{"compound": "O6PbSrTi2", "space_group": "I4mm, no. 107", "system": "-2.25% strain along [001], no Poisson relaxation", "measured": "Pb0.5Sr0.5TiO3 (alloy): optical gap = 3.55 eV (film)", "method": "HSE03", "computed band-gap energy [eV]": 2.94}
{"compound": "BaSrMg4As4", "space_group": "P-3m1", "method": "GLLB-SC", "computed band-gap energy [eV]": 2.39}
{"compound": "NaBiSn2O6", "space_group": "P4mm", "method": "PBE0@PBE", "computed band-gap energy [eV]": 3.76}
{"compound": "wurtzite InP", "space_group": "P63mc, no. 186", "measured": "InP (P63mc): band gap = 1.42 eV (nanostructure, 300 K, photoluminescence)", "method": "PBE+rVV10L", "computed band-gap energy [eV]": 0.54}
{"compound": "B1 ClRb", "measured": "band gap = 8.2 eV (NaCl type)", "method": "r2SCAN meta-GGA", "computed band-gap energy [eV]": 5.56}
{"compound": "WMo", "space_group": "Cmmm", "system": "-2% biaxial strain in the (100) plane", "method": "vdW-DF-cx", "computed band-gap energy [eV]": 0.00}
{"compound": "Fe3MnN", "space_group": "P4/mmm, no. 123", "method": "DFT (PBE)", "computed band-gap energy [eV]": 0.00}
{"compound": "wurtzite FLi", "measured": "FLi (rock salt, Fm-3m): band gap = 13.7 eV (mostly low-temperature values)", "method": "WC", "computed band-gap energy [eV]": 7.38}